rock-salt KF, under uniaxial strain of +1% in the [001] direction by r2SCAN+D3(BJ)-ATM -> mean atomic volume 18.7 Å3/atom [experimental value: unstrained KF (Fm-3m): volume = 19.11 Å³/atom (diffraction)]
SnGe$_3$Si$_2$N$_8$ in Pm, biaxial ε$_∥$ = +1.5%, (001) plane by AM05 -> direction-averaged hole mass m$_h$ (harmonic mean) 1.633 m0
VAgO$_3$ in Fd-3m by PET-MAD-S 1.6+D3(BJ) (machine-learned potential) -> bulk modulus 153 GPa
W$_2$GaCuO$_8$ in P2, biaxial ε$_∥$ = +1.5%, (001) plane by PBE -> calculated E$_g$ (direct) 0.626 eV